Simulation summary

Calculations on strontium bromide (SrBr2) [I41/amd] with hybrid DFT (HSE06) yield a computed bandgap of 5.81 eV.

With hybrid DFT (HSE06), we obtain for ZnAl3TiN5 [R3m] a computed bandgap of 2.37 eV.

With r2SCAN+U, we obtain for CrSO4 [C2/c] a computed bandgap of 2.13 eV.

Calculations on LaYO2(C2O4) [Cm] with hybrid DFT (HSE06) yield a computed bandgap of 4.44 eV.

With hybrid DFT (HSE06), we obtain for Si2O3ClF [P1] a computed bandgap of 7.57 eV.

With DFT (r2SCAN), we obtain for La2Al3SiH2 [Imm2] a computed bandgap of 0.00 eV.

With DFT (r2SCAN), we obtain for Sr2CaMoO6 [P21/c] a computed bandgap of 2.78 eV. As measured, it has a band gap of 2.7 eV (powder, diffuse reflectance).

With DFT (r2SCAN), we obtain for VSiN2 [R-3m] (no spin) a computed bandgap of 0.00 eV.